| compound | space group | system | method | remark | result | measured |
|---|---|---|---|---|---|---|
| Rb2MoOCl5 | I4mm | +2% biaxial strain in the (110) plane | hybrid DFT (HSE06) | - | net magnetization 0.11 μ_B/atom | - |
| monoclinic Al3AsGa2Sb4 | Cm, #8 | - | DFT (r2SCAN) | - | unit cell dimension a 22.30 Å; lattice constant b 4.299 Å; lattice parameter c 6.055 Å; D_calc 4.649 g/cm^3; average nearest-neighbour interatomic distance 2.586 Å; lattice angle β of the conventional cell 105.7 degrees | - |
| InNbO4 | P2/c | - | SevenNet-0 (machine-learned potential) | - | V/N 12.6 Å3/atom | volume = 11.96 Å³/atom (diffraction) |
| tetragonal CrLi2O4Sr | I-42m, #121 | - | DFT-PBEsol | - | arithmetic mean of the Voigt and Reuss shear moduli 40.02 GPa; Hill-averaged Young's modulus 104.3 GPa; elastic stiffness coefficient c11 177.3 GPa; elastic stiffness coefficient c12 59.03 GPa; elastic stiffness coefficient c13 56.92 GPa; elastic stiffness coefficient c33 114.7 GPa | - |
| hexagonal AlPtV | P6_3/mmc, #194 | AFM, alternating (10-10) planes | DFT (r2SCAN) | - | V/N 14.9 Å3/atom | - |
| Sc5SeO4 | R-3m | - | MACE-MPA-0 (machine-learned potential) | - | frequency of the lowest Γ-point optical mode (negative values denote imaginary frequencies) 91.70 cm-1 | - |
| rhombohedral CaCoF6 | R-3m, #166 | - | PBEsol+SOC | - | net magnetization 0.12 μ_B/atom | - |
| cubic InMn4Ti | F-43m, #216 | - | r²SCAN+rVV10 | doubtful | net magnetization 2.14 μ_B/atom | - |
| orthorhombic Ge2HfTiV2 | Cmmm, #65 | - | DFT-PBEsol | - | E_form -0.64 eV/atom | - |
| rhombohedral C7Ta3V2W2 | R3m, #160 | - | DFT (r2SCAN) | - | V/N 10.4 Å3/atom | - |
| Cs2PdO2 | Immm | - | DFT-PBEsol | - | V/N 19.6 Å3/atom | - |
| orthorhombic Ag2CoCs2MgS4 | C222, #21 | - | SevenNet-0+D3(BJ) (machine-learned potential) | - | frequency of the lowest Γ-point optical mode (negative values denote imaginary frequencies) 15.25 cm-1 | - |
| orthorhombic Bi4Rb4TiZr | I222, #23 | - | hybrid DFT (HSE06) | - | Debye temperature from elastic constants 103.6 K | - |
| triclinic C14H12O8S4 | P-1, #2 | pressure: 1.5 GPa | DD-r²SCANH | - | theoretical lowest direct bandgap 2.405 eV | - |
| Mg2ScNi9 | R-3m | - | PET-OMat-S (machine-learned potential) | - | E_form -0.26 eV/atom | - |
| rhombohedral BiLaMg2O6 | R3, #146 | - | MS0 | doubtful | harmonic average of the effective mass of holes over crystal directions 2.532 m_0 | - |